Computed values

compound; symmetry; experimental value; functional; remark; result
LiErSe2; R-3m; -; HSE06; 4f levels left out; "computed direct gap E_g^dir 3.73 eV; computed band gap including spin-orbit coupling 2.30 eV"
indium(II) sulfide (InS); Pbca, No. 61; InS (Pnnm): smallest direct gap = 2.45 eV (single crystal, 290 K, electroreflectance); HSE06; -; computed direct gap E_g^dir 2.53 eV
tribarium dinitride (Ba3N2); R-3c, No. 167; -; HSE06; -; computed direct gap E_g^dir 0.89 eV
ilmenite-type lithium metatantalate; -; LiTaO3 (R3c): smallest direct gap = 4.9 eV (298 K), band gap = 4.7 eV; HSE06; -; "computed direct gap E_g^dir 6.14 eV; computed band gap including spin-orbit coupling 6.09 eV"
Rb12Th6Se19; P-1, No. 2; -; HSE06; -; "computed direct gap E_g^dir 2.68 eV; computed band gap including spin-orbit coupling 2.62 eV"
ordered Ga1.5Al0.5O3; R3, No. 146; Ga1.5Al0.5O3 (alloy, monoclinic beta, C2/m): band gap = 5.15 eV (film, XPS energy loss onset); HSE06; -; "computed direct gap E_g^dir 5.39 eV; computed band gap including spin-orbit coupling 5.21 eV"
BaLa2WO7; P21/c, No. 14; -; HSE06; -; computed direct gap E_g^dir 4.40 eV
AlHfTaO6; P21/c, No. 14; -; HSE06; -; computed direct gap E_g^dir 5.11 eV
Rb3CuO2F2; Immm, No. 71; -; HSE06; -; "computed direct gap E_g^dir 3.36 eV; computed band gap including spin-orbit coupling 3.12 eV"
germanium monoarsenide (GeAs); Pbam, No. 55; "GeAs (monoclinic layered, C2/m): band gap = 0.8 eV (single crystal, 77 K, scanning tunnelling spectroscopy); GeAs (tetragonal high-pressure phase (distorted NaCl), quenched, I4mm): density = 6.1 g/cm³ (X-ray density)"; HSE06; -; "computed direct gap E_g^dir 1.64 eV; density 4.48 g/cm^3; energy above the lowest-energy combination of other phases -15 meV per atom"
BaSnGe; P3m1, No. 156; -; r2SCAN; -; computed direct gap E_g^dir 0.14 eV
MgZn3Se4; I-42m; -; r2SCAN+rVV10; -; computed direct gap E_g^dir 2.17 eV
KMo2O4; P-1; -; HSE06; -; "computed direct gap E_g^dir 1.58 eV; density 5.09 g/cm^3; energy above the lowest-energy combination of other phases 24 meV per atom"
NaSiC2; F-43m; -; HSE06; -; computed direct gap E_g^dir 1.87 eV
Rb2Mg3Te4; Pm, No. 6; -; r2SCAN+rVV10; -; computed direct gap E_g^dir 3.02 eV
cotunnite-type zirconium(IV) oxide; -; ZrO2 (monoclinic, P21/c): smallest direct gap = 5.3 eV (electron energy loss spectroscopy); HSE06; -; computed direct gap E_g^dir 4.44 eV